{"compound": "ZnRu3Hf4", "space_group": "P4/mmm", "system": "at 4 GPa", "method": "r2SCAN", "V/N [Å³ per atom]": 16.7}
{"compound": "CdPd6", "space_group": "R-3", "method": "GFN1-xTB (tight binding)", "V/N [Å³ per atom]": 16.3}
{"compound": "Zn2BaSi", "space_group": "Cmcm", "method": "r2SCAN", "V/N [Å³ per atom]": 22.9}
{"compound": "Sn5Ag3", "space_group": "Pmmm", "method": "r2SCAN", "V/N [Å³ per atom]": 23.3}
{"compound": "C5N4", "space_group": "R3c", "method": "rev-vdW-DF2", "V/N [Å³ per atom]": 14.0}
{"compound": "InAg6Ba2", "space_group": "P-3m1", "method": "HISS", "V/N [Å³ per atom]": 25.7}
{"compound": "GaInPAs", "space_group": "Pmm2", "method": "PET-OMat-S (machine-learned potential)", "V/N [Å³ per atom]": 25.1}
{"compound": "ordered AlAs0.4Sb0.6", "space_group": "R-3m", "method": "PBEsol", "V/N [Å³ per atom]": 21.1}
{"compound": "hcp Sc", "space_group": "P63/mmc", "method": "SCAN", "V/N [Å³ per atom]": 24.9, "expt.": "volume 25.00 Å³/atom (diffraction)"}
{"compound": "Ca2CrO3Br", "space_group": "P4/nmm", "method": "rVV10", "remark": "not the ground state", "V/N [Å³ per atom]": 15.7}
{"compound": "CsCN", "space_group": "R3m", "method": "r2SCAN", "V/N [Å³ per atom]": 25.4}
{"compound": "SnAg4", "space_group": "C2/m", "method": "GAM", "V/N [Å³ per atom]": 19.9}
{"compound": "HfCoCu2Se4", "space_group": "I-42m", "method": "r2SCAN", "V/N [Å³ per atom]": 22.5}
{"compound": "MgSr2BaTe4", "space_group": "P2/m", "method": "r2SCAN", "V/N [Å³ per atom]": 36.7}
{"compound": "InNa3Cl6", "space_group": "R3", "method": "r²SCAN+SOC", "V/N [Å³ per atom]": 24.9}
{"compound": "AuBa2N", "space_group": "Cmcm", "method": "r2SCAN", "V/N [Å³ per atom]": 27.4}
{"compound": "ordered Sn0.75Si0.25", "space_group": "Imm2", "method": "SOGGA", "V/N [Å³ per atom]": 30.2}
{"compound": "ScTe", "space_group": "P63/mmc", "system": "-0.75% biaxial strain in the (10-10) plane", "method": "SCAN+rVV10", "V/N [Å³ per atom]": 25.0, "expt.": "unstrained ScTe (P63/mmc): volume 24.71 Å³/atom (293 K, diffraction)"}
{"compound": "Ru6MoCr", "space_group": "P-6m2", "system": "+3% uniaxial strain along [11-20]", "method": "LDA", "V/N [Å³ per atom]": 13.3}
{"compound": "Cu2GeSe3", "space_group": "Cc", "method": "PET-OMAD-S (machine-learned potential)", "V/N [Å³ per atom]": 21.1, "expt.": "volume 21.48 Å³/atom (293 K, diffraction)"}
{"compound": "Cd2OSe", "space_group": "I-42d", "system": "at 4 GPa", "method": "r2SCAN", "V/N [Å³ per atom]": 20.7}
{"compound": "Zn4AgLi3Pd4Ba4", "space_group": "R3m", "method": "r²SCAN+SOC", "V/N [Å³ per atom]": 24.6}
{"compound": "γ-tungsten oxide (W18O49)", "method": "HSE06", "V/N [Å³ per atom]": 13.1, "expt.": "volume 13.13 Å³/atom (diffraction)"}
{"compound": "Ba2GeSe4", "space_group": "P21/m", "system": "+1% biaxial strain in the (100) plane", "method": "PET-OMAD-S (machine-learned potential)", "V/N [Å³ per atom]": 30.3, "expt.": "unstrained Ba2GeSe4 (P21/m): volume 30.72 Å³/atom (diffraction)"}
{"compound": "BiLiCa", "space_group": "P63/mmc", "method": "r²SCAN+SOC", "V/N [Å³ per atom]": 26.1}
{"compound": "PbZn4Te5", "space_group": "I4/mmm", "method": "r2SCAN", "V/N [Å³ per atom]": 26.0}
{"compound": "Ni2CuSn3", "space_group": "R-3c", "method": "PBEsol", "V/N [Å³ per atom]": 17.2}
{"compound": "IrLaSbO6", "space_group": "P-31c", "method": "r2SCAN", "V/N [Å³ per atom]": 14.0}
{"compound": "CsCoS2", "space_group": "Immm", "system": "-1.5% biaxial strain in the (100) plane", "method": "PBEsol", "V/N [Å³ per atom]": 25.1}
{"compound": "K4Cd4As2BiSb", "space_group": "I4mm", "system": "-1.2% biaxial strain in the (110) plane", "method": "r2SCAN", "V/N [Å³ per atom]": 29.7}
{"compound": "SnWBa4O8", "space_group": "P4/mmm", "method": "PBEsol", "V/N [Å³ per atom]": 15.7}
{"compound": "AuPt3Ce4", "space_group": "Pmm2", "method": "PBEsol", "V/N [Å³ per atom]": 23.0}